DFT results

formula; space group; system; method; result; experiment
KFeCoAs2; I-4m2; double counting: fixed, kelvin: 600; PBEsol+DMFT at 600 K with a fixed double counting, paramagnetic; "DMFT gap in the paramagnetic phase 0.0 eV; m*/m_DFT from DMFT 1.6; DMFT electronic specific heat coefficient per formula unit 10.1 mJ/(mol K²); largest long-lived local moment along one axis in paramagnetic DMFT 0.7 Bohr magnetons; largest equal-time local moment along one axis in DMFT 1.97 Bohr magnetons"; -
orthorhombic Cs2H17; Pmm2; -; G0W0@HSE06; "min. Eg^dir (G0W0, HSE06 start) 6.02 eV; excess of the smallest direct quasiparticle bandgap over the fundamental one in one-shot GW from HSE06 0.06 eV"; -
ZrTaS3; P6322; -; r2SCAN meta-GGA; V/N 19.6 Å³/atom; -
orthorhombic GdAu; Pnma; -; r2SCAN meta-GGA; V/N 24.5 Å³/atom; GdAu (Pm-3m): volume = 23.35 Å³/atom (diffraction)